DFT results

compound	symmetry	theory	result	measured
Mg2PdO4	Imma	r²SCAN	volume 11 Å³ per atom	-
CaBe2TeO6	R-3	DD-r²SCANH with spin-orbit coupling	excess of the least direct gap over the band gap by DD-r2SCANH 0.10 eV	-
Bi2O3	P-421c	GGA-PBE	volume 19 Å³ per atom	volume = 16.91 Å³/atom (diffraction)
rubidium sodium indium telluride (RbNaIn2Te4)	P4/nbm	HSE	calculated least direct gap 1.67 eV	-